Calculated properties

Compound & Symmetry & Case & Theory & Remark & Result & lab value \\
\hline
wolframite-type zinc tungstate & - & - & DFT-PBE & - & a 4.739 angstrom; b lattice parameter 5.819 angstrom; lattice parameter c 4.978 angstrom; mass density 7.579 g cm⁻³; mean NN distance 1.893 angstrom; interaxial angle β in the conventional cell 90.88 ° & a = 4.68, b = 5.712, c = 4.933 Å (wolframite, powder x-ray diffraction, on the paper's own axes), density 7.872 g/cm³ (sanmartinite, X-ray density) \\
antifluorite Mg2Sn & Fm-3m & neutral Mg vacancy, 24-atom cell & DFT-PBEsol & doubtful & D(E) averaged from about 0.4 eV below to about 0.4 eV above E_F 0.248 states/eV per atom & - \\
orthorhombic In3PAsSb (100) surface & Imm2 & thickness t = 6.5 Å & DFT-HSE06 & - & ionization energy 5.06 eV & - \\
trigonal Co2Ni (0001) surface & P-3m1 & thickness t = 6.0 Å & DFT-PBEsol & - & surface formation energy 2.68 J m-2 & - \\
rhombohedral ScGa2AlO6 & R3 & Va(Sc)×, simulation box of 40 atoms & DFT-PBEsol & - & total magnetic moment per cell 3 Bohr magnetons; maximum spin magnetic moment on a single atom 0.401 Bohr magnetons & - \\
AuCuInSn & P3m1 & - & DFT-PBEsol & - & atomic volume 20.0 Å3/atom & - \\
marcasite iron disulfide (001) surface & - & thickness t = 8.5 Å & PET-OMat-S (machine-learned potential) & - & surface formation energy 1.22 J m-2 & - \\
low cristobalite (silica) & - & (100)-oriented surface, thickness t = 10.2 Å & PBE0@PBE & - & electron affinity (EA) 3.95 eV & SiO2 (phase not stated): electron affinity 0.9 eV \\
monoclinic V2PAsS6 & Cm & - & PBE+D3(BJ) & - & E_f -0.57 eV per atom & - \\
monoclinic In3AlGa4As8 & Pm & - & DFT-PBEsol & doubtful: it includes the strain energy of another functional's geometry & ΔH_mix relative to In3Ga5As8 (Amm2) and In3Al5As8 (Amm2) 0.591 meV/atom & - \\
tetragonal Hf2GeSiO8 & I-4 & N(O) (next to 1 Ge), 12.5% N substitution & DFT-PBE & - & a 4.849 angstrom; lattice parameter c 10.61 angstrom; mean nearest-neighbor distance d_NN of the dopant site 1.835 angstrom; ΔV_atom/V_atom 1.695 % & - \\
GaB6As & C2 & neutral B vacancy (site 12 of 12), 32-atom cell & r2SCAN+rVV10 & - & D(E) averaged from about 0.4 eV below to about 0.4 eV above E_F 0.094 states/eV per atom & - \\
3R graphite (carbon) & - & freestanding sheet, N = 3 layers & rev-vdW-DF2 & - & mean NN distance 1.423 angstrom; vertical distance between the top and bottom atoms 6.658 angstrom; average interlayer spacing 3.329 angstrom & - \\
tetragonal YScAs2 (110) surface & P4/mmm & thickness t = 5.6 Å & DFT-PBEsol & doubtful & D(E) averaged from about 0.2 eV below to about 0.2 eV above E_F 0.039 states/eV per atom & - \\
α-strontium disilicide & - & - & AM05 & doubtful: it includes the strain energy of another functional's geometry & E_f -0.45 eV per atom & SrSi2 (I41/amd): formation enthalpy -120.9 kJ/mol (298 K, Knudsen effusion mass spectrometry and weight loss) \\
rhombohedral Pb3Sn2S2Se3 (11-20) surface & R-3m & thickness t = 6.4 Å & DFT-PBEsol & - & electron affinity (EA) 4.10 eV & - \\